{"formula": "Cs2VI3F", "sg": "Immm", "case": "+2% uniaxial strain along [010]", "xc": "DFT-PBEsol", "frequency of the lowest Γ-point optical mode (negative values denote imaginary frequencies) [cm⁻¹]": 25.17}
{"formula": "ramsdellite TiO2", "sg": "Pnma", "case": "at 5 GPa", "xc": "HISS", "average volume per atom [Å³/atom]": 10.7, "measured": "TiO2 (Pnma) at ambient pressure: volume 11.43 Å³/atom (diffraction)"}
{"formula": "Sr3Ca3SnS8", "sg": "R-3m, No. 166", "case": "uniaxial [11-20] strain of +3%, laterally clamped", "xc": "DFT-r2SCAN", "calculated smallest valence-to-conduction band gap at the same k-point [eV]": 1.472}
{"formula": "AuAg3", "sg": "Pmm2, No. 25", "xc": "PET-MAD-S 1.6 (machine-learned potential)", "E_form [eV/atom]": -0.03}
{"formula": "Nb4CP2N", "sg": "P-3m1, No. 164", "xc": "DFT-r2SCAN", "E_form [eV/atom]": -0.95}
{"formula": "In5Al2As5Bi2", "sg": "R3m, No. 160", "xc": "DFT-r2SCAN", "calculated band-gap energy [eV]": 0.00}
{"formula": "GaSb3SeTe5", "sg": "Pm, No. 6", "xc": "rVV10", "E_form [eV/atom]": -0.15}
{"formula": "Zn2ScGa3O8", "sg": "R-3m, No. 166", "xc": "MACE-MPA-0 (machine-learned potential)", "remark": "without LO-TO splitting", "highest phonon wavenumber at q = 0 (without LO–TO splitting) [cm⁻¹]": 634}
{"formula": "SmRh3B", "sg": "Pm-3m, No. 221", "xc": "DFT-HSE06", "calculated band-gap energy [eV]": 0.00}
{"formula": "ZnCdGa4O8", "sg": "C2/m, No. 12", "xc": "DFT-HSE06", "average distance between Ga and its 4 nearest neighbours [Å]": 1.940}
{"formula": "Hf3TiCN3", "sg": "Pm-3m, No. 221", "xc": "DFT-r2SCAN", "theoretical density [g/cc]": 11.61, "average nearest-neighbor distance ⟨d_NN⟩ [Å]": 2.251, "lattice constant a [Å]": 4.501, "avg. NN distance at the Ti site (6 neighbors) [Å]": 2.251}
{"formula": "Li2TaNb5O16", "sg": "P1, No. 1", "xc": "DFT-r2SCAN", "average volume per atom [Å³/atom]": 11.5}
{"formula": "ZnSn", "sg": "C2/m, No. 12", "xc": "DFT-HSE06", "remark": "doubtful: differences from other cells or methods may come from unequal k-meshes, smearings or other settings", "density of states within about 0.2 eV of the Fermi energy [states/eV per atom]": 0.348, "Fermi velocity averaged over the Fermi surface [10⁵ m/s]": 13.74}
{"formula": "Pt2CoIn", "sg": "P4/mmm, No. 123", "xc": "DFT-HSE06", "calculated band-gap energy [eV]": 0.00}
{"formula": "LaYSc2Au4Ga4", "sg": "C2/m, No. 12", "xc": "PET-MAD-S 1.6 (machine-learned potential)", "v_t (polycrystal) [km/s]": 2.048, "Debye characteristic temperature from elastic data [K]": 249.9}
{"formula": "V3Al", "sg": "P4/mmm, No. 123", "case": "-1.6% (100) biaxial strain", "xc": "DFT-HSE06", "average volume per atom [Å³/atom]": 13.3}